DFT results

With PET-OMat-S (machine-learned potential), we obtain for ScNi$_{2}$TaO$_{6}$ in R3 a V/N of 11.2 Å3/atom.
Calculations on SrO4 in C2/c with MACE-MPA-0 (machine-learned potential) (remark: doubtful: it relaxed to a cell whose proportions differ from the given one's by over 8%) yield a V/N of 13.0 Å3/atom.
With PBEsol, we obtain for MgHf4TiNi6 in Imm2 (+1% biaxial strain in the (001) plane) a density of states N(E) averaged over approximately E$_{F}$ ± 0.4 eV of 0.793 states/eV per atom, a ΔE vs. the undeformed cell of 1.697 meV per atom and a half-trace of the in-plane stress tensor (compression negative) of 1.926 GPa.
Calculations on Rh$_{5}$Cu$_{3}$ in Cmmm (on the lattice of Pt5Cu3) with r²SCAN yield a density of states N(E) averaged over approximately E$_{F}$ ± 0.2 eV of 1.438 states/eV per atom, a G$_{VRH}$ of 62.75 GPa, a Hill Young's modulus E$_{H}$ of 165.9 GPa, a ν$_{H}$ of 0.322, a polycrystalline P-wave velocity of 4.776 km s⁻¹ and an aggregate shear-wave velocity V$_{S}$ of 2.449 km s⁻¹.
With optB88-vdW, we obtain for MoPdSe4 in P21/c (remark: doubtful: it includes the strain energy of another functional's geometry) an E$_{form}$ of -0.28 eV atom⁻¹.
Calculations on MgPbSn$_{2}$Te$_{4}$ in Imma (Imma order with 46% unlike pairs) with PET-OMAD-S (machine-learned potential) yield an E$_{form}$ of -0.42 eV atom⁻¹.
With optB86b-vdW, we obtain for C$_{2}$H$_{6}$N$_{10}$O$_{2}$ in P$\bar{1}$ (-2% biaxial strain in the (001) plane) (remark: doubtful) an effective mass of electrons of 3.42 mₑ.
With PET-OMat-S (machine-learned potential), we obtain for Sc2C in P-3m1 a V/N of 18.1 Å3/atom.
Calculations on Ni$_{2}$AgS$_{4}$ in P2/m (at 6 GPa) with PBEsol yield a density of states N(E) averaged over approximately E$_{F}$ ± 0.4 eV of 0.433 states/eV per atom.
With MS-PBEl, we obtain for Sc$_{8}$ZrN$_{6}$ in R$\bar{3}$ a density of states N(E) averaged over approximately E$_{F}$ ± 0.4 eV of 0.335 states/eV per atom.
With r²SCAN, we obtain for orthorhombic CZGS (+0.8% uniaxial strain along [010]) a d$_{max}$ from Cu to its first coordination shell of 2.306 angstrom and an avg. transverse strain ε$_{T}$ of -0.232 %.
Calculations on Co2Pt in Cmcm with r2SCAN+rVV10 yield a density of states N(E) averaged over approximately E$_{F}$ ± 0.2 eV of 0.574 states/eV per atom, a spin polarisation near the Fermi level of -54.90 %, a highest spin magnetic moment among all atomic sites of 2.020 μ_B and a M$_{orb}$ for the most magnetic atomic species of 0.048 μ_B.
Calculations on Na$_{3}$Ag$_{3}$As$_{2}$ in R$\bar{3}$m (on the lattice of Na3Ag3Sb2) with PBEsol yield a theoretical E$_{g}$ of 0.34 eV.
Calculations on ZrPdSi in Pnma (+3% biaxial strain in the (001) plane) with HISS yield a ΔE vs. the undeformed cell of 28.85 meV per atom and a half-trace of the in-plane stress tensor (compression negative) of 8.844 GPa.
Calculations on cubic perovskite CsMgF$_{3}$ (started as I4/mcm) with r2SCAN+D3(BJ)-ATM yield a V/N of 14.6 Å3/atom.
Experimentally, UNiGa (P-62m) has a Debye temperature of 290 K (single crystal, calorimetric, specific heat). Calculations on UNiGa in P$\bar{6}$2m with PBEsol yield an aggregate shear-wave velocity V$_{S}$ of 2.012 km s⁻¹ and a Debye temperature from elastic constants of 265.5 K.
With r²SCAN, we obtain for Cs$_{2}$Rb$_{2}$KCuSb$_{2}$ in R$\bar{3}$m an effective mass of electrons of 0.22 mₑ.
With LDA+U, we obtain for MgNi$_{2}$O$_{4}$ in I4$_{1}$/a (no spin) a theoretical E$_{g}$ of 0.00 eV.
Calculations on BaYNaSe3 in Cmcm (on the lattice of BaYAgSe3) with GW (G₀W₀@r2SCAN) yield a theoretical E$_{g}$ of 2.78 eV.
Experimentally, Ba3MgTa2O9 (P-3m1) has a volume of 13.65 Å³/atom (diffraction). Calculations on 1:2 ordered perovskite Ba$_{3}$MgTa$_{2}$O$_{9}$ with PET-OMAD-S (machine-learned potential) yield a V/N of 13.5 Å3/atom.
With PET-OMat-S (machine-learned potential), we obtain for CoPt5Si3 in I-4m2 a K$_{0}$ of 207 GPa.
Calculations on PbAg2GeS3Se in P21 with r²SCAN yield an effective mass of electrons of 0.54 mₑ.
Measurements on ZrGeO4 (I41/a) find a volume of 10.41 Å³/atom (diffraction). With LDA, we obtain for ZrGeO$_{4}$ in R$\bar{3}$m a V/N of 9.8 Å3/atom.
Calculations on Li$_{3}$Zn in Fm$\bar{3}$m with PET-OMat-S (machine-learned potential) yield a V/N of 16.3 Å3/atom.
With r²SCAN, we obtain for C$_{7}$H$_{6}$ClNO$_{2}$ in P$\bar{1}$ a theoretical E$_{g}$ of 3.89 eV.
With PBEsol, we obtain for In$_{3}$GaTeS$_{3}$ in Pm an E$_{form}$ of -0.43 eV atom⁻¹.
Experimentally, La2OSeF2 (R-3m) at ambient pressure has a = 4.181, c = 44.782 Å (single crystal, single-crystal X-ray diffraction). Calculations on La2OSeF2 in R-3m (at 12 GPa) with r²SCAN yield an a of 4.030 angstrom, a cell parameter along the c axis of 42.82 angstrom, a density of 6.796 g/cm^3, a mean distance to the closest neighbouring atom of 2.460 angstrom, a min. F–1NN distance of 2.338 angstrom and a d$_{max}$ from F to its first coordination shell of 2.662 angstrom.
With HSE06, we obtain for zinc-blende BeS (+0.75% biaxial strain in the (111) plane) a V/N of 14.4 Å3/atom.
With r²SCAN, we obtain for HfNiGe$_{2}$ in Pmn2$_{1}$ a d$_{max}$ from Ge to its first coordination shell of 3.057 angstrom.
Calculations on ordered ZrBr$_{2.5}$Cl$_{0.5}$ in Amm2 with vdW-DF3-opt2 yield a V/N of 29.4 Å3/atom.
With DD-r2SCANH, we obtain for CdAt$_{2}$ in R$\bar{3}$m a theoretical E$_{g}$ of 2.74 eV.
Calculations on CrAu$_{5}$As in P4/mmm with PBEsol (remark: not the ground state) yield a density of 14.75 g/cm^3, a mean distance to the closest neighbouring atom of 2.759 angstrom, a cell parameter along the c axis of 7.655 angstrom and an average distance from the Au site to the atoms in its nearest-neighbour shell of 2.832 angstrom.